* NaCN (R3m): GGA-PBEsol computed smallest direct gap 5.263 eV
* Sc2Se3 (Pnma): PBE0-1/3 computed smallest direct gap 2.124 eV, median energy of the optical transitions 5.729 eV [lab value: Sc2Se3 (Fddd): band gap = 2.13 eV]
* C12H12N2S2 (P-1), P = 3 GPa: rVV10 computed smallest direct gap 2.246 eV
* Ge2O3H2 (R-3): HSE06+D3 computed smallest direct gap 6.715 eV, median energy of the optical transitions 12.11 eV
* Si5Ge4Sn (Imm2), P = 6 GPa: GW (G0W0@HSE06) computed smallest direct gap 0.583 eV
* WS2 (P-6m2), at 4.5 GPa: HSEsol computed smallest direct gap 2.541 eV, hole mass (harmonic mean over directions) 0.714 m_e [lab value: WS2 (P63/mmc) at ambient pressure: smallest direct gap = 2.0 eV (300 K, A exciton transition energy, exciton binding not added); WS2 (single layer, P63/mmc): hole mass = 0.4 m_e (monolayer, film, 110 K, ARPES)]
* Al2AgCuS3Te (Cm): sX-LDA computed smallest direct gap 1.686 eV
* AlMgCsP2 (C2/m), in the CsCdAlP2 lattice: HLE17 computed smallest direct gap 2.277 eV